Computed values

Formula; Symmetry; System; Functional; Remark; Result; measured
hexagonal LuIn2Bi2As; P-6m2, #187; at a pressure of 0.5 GPa; DFT-LDA; -; density of electronic states g(E) within roughly 0.2 eV on either side of the Fermi level 0.063 states/eV per atom; -
tetragonal AlScTa2O8; I-4, #82; -; MACE-MPA-0 (machine-learned potential); without LO-TO splitting; maximum zone-center phonon frequency (no LO-TO splitting) 790 cm^-1; -
2H-WTe2; P63/mmc, #194; -; rev-vdW-DF2; -; theoretical direct gap E_g,dir 0.933 eV; -
Co; Fm-3m; -; r2SCAN meta-GGA; -; magnetic moment per atom 1.82 μ_B/atom; saturation moment per atom = 1.7 μB (fcc, bulk phase value)
tetragonal Pb2ZrTiO6; I4/m, #87; under biaxial strain of +0.8% in the (001) plane; DFT (PBEsol); -; "strain energy E_s 1.288 meV per atom; mean in-plane normal stress in the tension-positive convention 2.255 GPa"; -
rhombohedral CdZn2In2O6; R3m, #160; under biaxial strain of +1.6% in the (11-20) plane; rSCAN; -; direction-averaged hole mass m_h (harmonic mean) 1.144 m_e; -
orthorhombic MnFeNi6; Cmmm, #65; under biaxial strain of +3% in the (001) plane; DFT-LDA; -; magnetic moment per atom 1.16 μ_B/atom; -
B2 AlCo; Pm-3m, #221; -; r2SCAN meta-GGA; without LO-TO splitting; maximum zone-center phonon frequency (no LO-TO splitting) 351 cm^-1; -
triclinic In2Al2As2SbP; P1, #1; ordering with P1 symmetry, 67% of pairs unlike; DFT (PBE); -; energy relative to the ordered Pm structure -7.157 meV per atom; -
tetragonal ZrTiO4; I-4m2, #119; -; DFT (PBEsol); -; theoretical band gap 2.25 eV; ZrTiO4 (alloy, Pbcn): band gap = 3.65 eV (diffuse reflectance at room temperature)
CdIn2GeO6; P-6m2; at 15 GPa; PBE+D3(BJ); -; density of electronic states g(E) within roughly 0.2 eV on either side of the Fermi level 0.083 states/eV per atom; -
Co4GeSi3; Pmc21; -; GFN1-xTB (tight binding); doubtful: it relaxed to a cell whose proportions differ from the given one's by over 8%; min. optical phonon freq. at Γ (imag. as negative) 70.79 cm^-1; -
GaTe; -; sheet; DFT (PBE); -; electron affinity 3.87 eV; -
antifluorite Li2O; -; -; DFT (PBE); without LO-TO splitting; maximum zone-center phonon frequency (no LO-TO splitting) 520 cm^-1; highest zone-centre phonon = 520 cm⁻¹ (antifluorite, powder, Raman spectroscopy)
rhombohedral BaTiO3; -; at a pressure of 5 GPa; GW (G0W0 from LDA); -; theoretical direct gap E_g,dir 4.288 eV; BaTiO3 (tetragonal, P4mm) at ambient pressure: smallest direct gap = 3.05 eV (single crystal, 298 K, from k^2 extrapolation, optical absorption edge)
Y2GeO5; C2/c; -; HSE06@PBE; -; theoretical direct gap E_g,dir 5.754 eV; -
monoclinic Mo2S3Se; Cm, #8; -; DFT-LDA; -; ΔE_f -1.00 eV/atom; -
rhombohedral MgZnO2; R3m, #160; -; DFT (PBE); -; theoretical direct gap E_g,dir 1.734 eV; MgZnO2 (alloy, P63mc): band gap = 4.5 eV (film)
InGaSSe; -; sheet; PBE+D4; -; VBM depth below vacuum 5.77 eV; -
trigonal ScGe2SbTe5; P3m1, #156; under biaxial strain of -1.6% in the (0001) plane; rVV10; -; average volume per atom 29.9 Å³ per atom; -
HfZr3O8; Pmm2; -2% biaxial strain in the (100) plane; DFT (PBEsol); -; "strain energy E_s 9.397 meV per atom; mean in-plane normal stress in the tension-positive convention -6.746 GPa"; -
hexagonal NaS; P63/mmc, #194; -; DFT (PBE); -; ΔE_f -0.25 eV/atom; Na2S2 (P-62m): formation enthalpy = -94.9 kcal/mol, or -1.03 eV/atom (298 K)
tetragonal Ba2TaSnO6; P4/mmm, #123; under biaxial strain of +2.4% in the (100) plane; DFT (PBEsol); -; "density of electronic states g(E) within roughly 0.2 eV on either side of the Fermi level 0.092 states/eV per atom; strain energy E_s 13.97 meV per atom; mean in-plane normal stress in the tension-positive convention 6.311 GPa"; -
WP2; Cmc21; +0.5% biaxial strain in the (100) plane; DFT (PBE); -; "longest P bond length in the first coordination shell 2.176 Å; out-of-plane strain normal to (100) -0.318 %"; -